{"formula": "rankinite (Ca3Si2O7)", "xc": "Meep, on r2SCAN with the gap of HSE06", "wire-grid polarizer extinction ratio at 193 nm [dB]": 0.1, "wire grid polarizer transmission (193 nm) [%]": 96}
{"formula": "Bi2TeS2", "sg": "R3m", "xc": "Boltzmann equation in r2SCAN+rVV10", "fractional contribution of intermode tunnelling to κph at T = 300 K from the phonon Boltzmann equation in r2SCAN [%]": 10.13, "ratio of largest to smallest principal lattice thermal conductivity at 300 K from the phonon Boltzmann equation at the r²SCAN level": 2.56, "lowest principal lattice thermal conductivity at 300 K from the phonon Boltzmann equation with r2SCAN force constants [W/mK]": 0.83, "mean relative phonon linewidth at 300 K (BTE, r2SCAN) [%]": 4.61, "average lattice thermal conductivity at 300 K from the Boltzmann transport equation with r2SCAN [W/mK]": 1.69}
{"formula": "ordered Hg0.5Zn0.5S", "sg": "#160", "xc": "HSE06+D3", "volume per atom [A^3/atom]": 21.9}
{"formula": "Y3Se2S2", "sg": "#12", "xc": "r2SCAN", "net magnetic moment μ [μB/atom]": 0.00}
{"formula": "olivine-type Mg2GeSe4", "xc": "r2SCAN", "net magnetic moment μ [μB/atom]": 0.00}
{"formula": "Mg3V2O8", "sg": "#64", "xc": "r2SCAN", "mass density [g cm⁻³]": 3.53, "ΔE vs. competing phases [meV atom⁻¹]": -27, "atomisation energy per atom [eV/atom]": 5.69, "measured": "density = 3.473 g/cm³ (orthorhombic, calculated from X-ray cell)"}
{"formula": "Gd2GeO5", "sg": "P21/c", "xc": "Boltzmann equation in r2SCAN", "fractional contribution of intermode tunnelling to κph at T = 300 K from the phonon Boltzmann equation in r2SCAN [%]": 22.00, "mean relative phonon linewidth at 300 K (BTE, r2SCAN) [%]": 2.90}
{"formula": "InGa3Se4", "sg": "P63mc", "xc": "r2SCAN", "volume per atom [A^3/atom]": 26.9}
{"formula": "CaZrTeO6", "sg": "#149", "xc": "r2SCAN", "bulk modulus [GPa]": 103}
{"formula": "ZrRhCu2", "sg": "#59", "xc": "r2SCAN+rVV10", "net magnetic moment μ [μB/atom]": 0.00}
{"formula": "Ni6ZnSb", "sg": "#187", "xc": "r2SCAN", "remark": "the magnetic order is undecided", "max. atomic moment [μB]": 0.32, "volume magnetization μ0M [T]": 0.00, "abs(P(EF)) [%]": 0.00, "energetic preference for ferromagnetism over the lowest-lying alternative ordering [meV per magnetic atom]": -4}
{"formula": "MgGa5O8", "sg": "F-43m", "xc": "r2SCAN", "shear modulus [GPa]": 69, "E-modulus [GPa]": 183}
{"formula": "Rb2Ti2O5", "sg": "#12", "xc": "HSE06", "calculated minimum direct band gap [eV]": 5.27, "mass density [g cm⁻³]": 3.84, "ΔE vs. competing phases [meV atom⁻¹]": -17}
{"formula": "Ti3W", "sg": "#11", "xc": "r2SCAN, with independent particles", "extinction coefficient κ of the film at a wavelength of 193 nm": 2.22, "index of refraction of the film at 193 nm": 0.87, "film thickness required to reach an optical density of 3 at 193 nm [nm]": 51}
{"formula": "rhombohedral Sb2Te3", "xc": "optB86b-vdW", "volume per atom [A^3/atom]": 32.6, "measured": "volume = 31.24 Å³/atom (diffraction)"}
{"formula": "Zn2Sn2SbAs3", "sg": "#5", "xc": "r2SCAN+rVV10", "calculated minimum direct band gap [eV]": 0.17}
{"formula": "CaCd2P2", "sg": "#164", "xc": "r2SCAN", "volume per atom [A^3/atom]": 22.4, "measured": "volume = 22.28 Å³/atom (diffraction)"}
{"formula": "LiZnBO3", "sg": "#9", "case": "temperature: 300, grain: 20, mass of: Zn, mass: 9.0", "xc": "Boltzmann equation in r2SCAN, with Zn's mass set to 9", "relative coherence contribution to the lattice thermal conductivity at 300 K (BTE, r2SCAN, one element's mass changed) [%]": 9.61, "relative weight of four-phonon processes in the scattering of heat-conducting phonons at 300 K after changing the mass of one atomic species (r2SCAN Boltzmann transport) [%]": 16.3, "κ-weighted median phonon MFP at 300 K with mass substitution on one element (Boltzmann transport, r2SCAN meta-GGA) [nm]": 24.6, "lattice thermal conductivity along the a axis at 300 K from the Boltzmann transport equation in r2SCAN with the atomic mass of one element changed [W/mK]": 8.48, "phonon thermal conductivity along the b axis at T = 300 K from r²SCAN Boltzmann transport calculations with the mass of one atomic species modified [W/mK]": 6.87, "c-axis lattice thermal conductivity at 300 K from the Boltzmann transport equation in r2SCAN with the atomic mass of one element altered [W/mK]": 5.18}
{"formula": "Zr2O", "sg": "#149", "xc": "r2SCAN", "r2SCAN electron-phonon resistivity at 300 K in the lowest-resistivity direction, including any SOC correction [μΩ cm]": 54.13}
{"formula": "Sc9Mg3O2", "sg": "#164", "xc": "r2SCAN+rVV10", "volume per atom [A^3/atom]": 19.7}
{"formula": "NaBe4P3", "sg": "#166", "xc": "HSE06", "calculated minimum direct band gap [eV]": 2.69, "mass density [g cm⁻³]": 2.20, "ΔE vs. competing phases [meV atom⁻¹]": 27}
{"formula": "Mg4Te3S", "sg": "Pmm2", "case": "(101) surface", "xc": "r2SCAN+rVV10", "specific surface energy [J m⁻²]": 0.62}
{"formula": "In3GaBi4", "sg": "P-43m", "xc": "Meep, on r2SCAN", "wire-grid polarizer extinction ratio at 193 nm [dB]": 6.5, "wire grid polarizer transmission (193 nm) [%]": 26}
{"formula": "Cu2ZnSiTe3S", "sg": "#8", "xc": "perturbation theory (r2SCAN)", "high-frequency dielectric constant ε∞ used in the AMSET calculation": 9.9}